Computed values

We ran DFT (PBEsol) on AlB2-type ScB2 (P6/mmm) and found that its volume is 9.9 Å³/atom. In experiments on it, the volume is 10.08 Å³/atom (diffraction).

We ran DFT-LDA on tantalum germanide (TaGe) (P6₃/mmc, #194) and found that its volume is 21.0 Å³/atom.

When hafnium molybdenum titanium oxide (HfMo₂TiO₈) (P2/m, #10) (uniaxial strain ε = +1% along [001]) is calculated with DFT (PBEsol), the volume is 11.4 Å³/atom.

We ran DFT (PBEsol) on La2FeAlO6 (Fm-3m) (remark: doubtful) and found that its volume is 11.2 Å³/atom.

When CrFeTeO₆ (P4₂nm, #102) is calculated with PBE+U, the volume is 11.1 Å³/atom.

When barium calcium hafnium oxide (BaCaHf₂O₆) (Pmm2, #25) is calculated with DFT (PBE), the volume is 14.4 Å³/atom.

We ran r2SCAN meta-GGA on B2 MgSc and found that its volume is 23.3 Å³/atom.

When the Hf-V-Al compound HfV₆Al₆ (P6/mmm, #191) is calculated with DFT (PBE), the volume is 15.8 Å³/atom.

When tetragonal CsO₂ is calculated with DFT-LDA, the volume is 20.6 Å³/atom. When it is measured, the volume is 24.55 Å³/atom (diffraction).

When silver cobalt aluminum fluoride (Ag₂CoAlF₇) (Imma, #74) is calculated with PBE+U, the volume is 13.3 Å³/atom.

We ran r2SCAN meta-GGA on SnPb₂SeTe₂ (P3̄m1, #164) (uniaxial strain ε = +2.4% along [112̄0]) and found that its volume is 32.5 Å³/atom.

We ran DFT (PBE) on TiVSi4 (F222) and found that its volume is 13.4 Å³/atom.

We ran DFT-LDA on HfZr₄CN₄ (R3̄m, #166) (+3% (112̄0) biaxial strain) and found that its volume is 12.2 Å³/atom.

When Pb3Hf2TiO9 (P4/mmm) (at 8 GPa) is calculated with MS2, the volume is 12.7 Å³/atom.

We ran r2SCAN meta-GGA on TaC (F-43m) and found that its volume is 13.9 Å³/atom. Measurements on TaC (Fm-3m) find a volume of 11.04 Å³/atom (diffraction).

When H₂SeO₄ (P2₁2₁2₁, #19) (uniaxial strain ε = +0.5% along [010]) is calculated with rev-vdW-DF2, the volume is 11.3 Å³/atom. Experiment gives unstrained H2SeO4 (P212121) a volume of 11.54 Å³/atom (diffraction).

When cubic perovskite KZnF₃ is calculated with r2SCAN+D4, the volume is 13.2 Å³/atom. In experiments on it, the volume is 13.29 Å³/atom (diffraction).

When Ba3IrMn2O9 (R3m) (-4.5% biaxial strain in the (0001) plane) is calculated with MACE-MPA-0 (machine-learned potential), the volume is 13.4 Å³/atom.

We ran AM05 on cobalt nickel silicide (CoNiSi₄) (P4/mmm, #123) (uniaxial strain ε = -1.5% along [001]) and found that its volume is 12.5 Å³/atom.

We ran PET-OMat-S (machine-learned potential) on manganese zirconium titanium oxide (Mn₂ZrTiO₆) (R3, #146) and found that its volume is 12.0 Å³/atom.

We ran MACE-MPA-0 (machine-learned potential) on indium lead nitride (InPb₂N) (P6₃/mmc, #194) and found that its volume is 24.4 Å³/atom.

When hafnium zirconium nitride (HfZrN₂) (P4/mmm, #123) (uniaxial strain ε = -1.5% along [110]) is calculated with BLYP, the volume is 12.3 Å³/atom.

When cesium gold indium iodide (Cs₂AuInI₆) (P4/mmm, #123) is calculated with r2SCAN meta-GGA, the volume is 42.0 Å³/atom.

We ran MACE-MPA-0 (machine-learned potential) on barium strontium hafnium oxide (Ba₂SrHf₃O₉) (Pmm2, #25) and found that its volume is 14.6 Å³/atom.